Computed values

We ran DFT-PBEsol on ZrC (zirconium carbide) (space group P6$_{3}$mc) (on the lattice of SnC) (remark: without LO-TO splitting) and found that its ω$_{max}$(Γ) is 649 cm^-1.
When GeTa (space group P6$_{3}$/mmc) is calculated with DFT-PBE (remark: without LO-TO splitting), the ω$_{max}$(Γ) is 290 cm^-1.
We ran MACE-MPA-0 (machine-learned potential) on BeMg$_{2}$O$_{3}$ (space group Imm2) (remark: without LO-TO splitting) and found that its ω$_{max}$(Γ) is 702 cm^-1.
When Hf3VO8 (space group Pmmm) is calculated with PET-OMat-S (machine-learned potential) (remark: without LO-TO splitting), the ω$_{max}$(Γ) is 749 cm^-1.
When SnBeSe2 (space group R-3m) is calculated with PET-OMat-S (machine-learned potential) (remark: without LO-TO splitting), the ω$_{max}$(Γ) is 296 cm^-1.
When GaIn$_{4}$N$_{6}$Sc (space group C2/m) is calculated with MACE-MPA-0 (machine-learned potential) (remark: without LO-TO splitting), the ω$_{max}$(Γ) is 550 cm^-1.
We ran PET-OMat-S (machine-learned potential) on MoHf2C3 (space group P63mc) (remark: without LO-TO splitting) and found that its ω$_{max}$(Γ) is 678 cm^-1.
When PbSiBi2 (space group R3m) is calculated with PET-OMat-S (machine-learned potential) (remark: without LO-TO splitting), the ω$_{max}$(Γ) is 215 cm^-1.
When ordered Ta$_{0.5}$Nb$_{0.5}$P (space group Imm2) (-2% biaxial strain in the (010) plane) is calculated with DFT-r2SCAN (remark: without LO-TO splitting), the ω$_{max}$(Γ) is 413 cm^-1.
We ran PBE+D4 on B1 aluminum nitride (remark: without LO-TO splitting) and found that its ω$_{max}$(Γ) is 478 cm^-1. Experiment gives AlN (F-43m) a highest zone-centre phonon of 646 cm⁻¹ (film, infrared spectroscopic ellipsometry).
When CN$_{2}$V$_{2}$W (space group Pm) is calculated with SevenNet-l3i5 (machine-learned potential) (remark: without LO-TO splitting), the ω$_{max}$(Γ) is 725 cm^-1.
We ran DFT-PBEsol on a sheet of GeSe (germanium selenide) (remark: without LO-TO splitting) and found that its ω$_{max}$(Γ) is 238 cm^-1.
When Ge$_{2}$Pd$_{3}$PtV$_{2}$ (space group Pm) is calculated with SevenNet-l3i5 (machine-learned potential) (remark: without LO-TO splitting), the ω$_{max}$(Γ) is 228 cm^-1.
We ran PET-MAD-S 1.6 (machine-learned potential) on Al$_{2}$BaHfO$_{6}$ (space group P4/mmm) (remark: without LO-TO splitting) and found that its ω$_{max}$(Γ) is 882 cm^-1.
When Ta$_{2}$NiS$_{5}$ (tantalum nickel sulfide) (space group Cmcm) (+1% biaxial strain in the (010) plane) is calculated with PET-OMAD-S+D3(BJ) (machine-learned potential) (remark: without LO-TO splitting), the ω$_{max}$(Γ) is 409 cm^-1. Measurements on Ta2NiS5 (Cmcm) find a highest zone-centre phonon of 393 cm⁻¹ (the highest Raman-active mode, by Raman scattering, on a single crystal).
We ran DFT-PBE on ordered Al$_{0.5}$Ga$_{0.5}$N (space group P3m1) (-1% uniaxial strain along [1-100]) (remark: without LO-TO splitting) and found that its ω$_{max}$(Γ) is 687 cm^-1.
We ran GFN1-xTB (tight binding) on CSi5N8 (space group R-3m) (remark: without LO-TO splitting) and found that its ω$_{max}$(Γ) is 849 cm^-1.
When ordered Ge$_{0.5}$Si$_{0.5}$O$_{2}$ (space group Cmmm) (+1.6% biaxial strain in the (001) plane) is calculated with DFT-PBEsol (remark: without LO-TO splitting), the ω$_{max}$(Γ) is 842 cm^-1.
When Ga$_{5}$InP$_{6}$ (space group Cm) (+3% biaxial strain in the (001) plane) is calculated with DFT-PBE (remark: without LO-TO splitting), the ω$_{max}$(Γ) is 347 cm^-1.
When MgZnCl4 (space group C2/m) (+1.6% biaxial strain in the (100) plane, other dimensions held) is calculated with PBE+D3(BJ) (remark: without LO-TO splitting), the ω$_{max}$(Γ) is 312 cm^-1.
When ordered CdS$_{0.75}$Se$_{0.25}$ (space group Pmm2) (+1.6% biaxial strain in the (001) plane) is calculated with MACE-MPA-0 (machine-learned potential) (remark: without LO-TO splitting), the ω$_{max}$(Γ) is 262 cm^-1.
We ran DFT-PBE on cubic Ag2O (space group Pn-3m) (+0.8% uniaxial strain along [110]) (remark: without LO-TO splitting) and found that its ω$_{max}$(Γ) is 516 cm^-1. As measured, unstrained Ag2O (Pn-3m) has a highest zone-centre phonon of 540 cm⁻¹ (powder, 300 K, far-infrared absorption).
When HfN$_{6}$Zr$_{5}$ (space group Cm) is calculated with PET-MAD-S 1.6 (machine-learned potential) (remark: without LO-TO splitting), the ω$_{max}$(Γ) is 637 cm^-1.
We ran r2SCAN+rVV10 on ordered AlSe$_{0.75}$S$_{0.25}$ (space group P3m1) (remark: without LO-TO splitting) and found that its ω$_{max}$(Γ) is 471 cm^-1.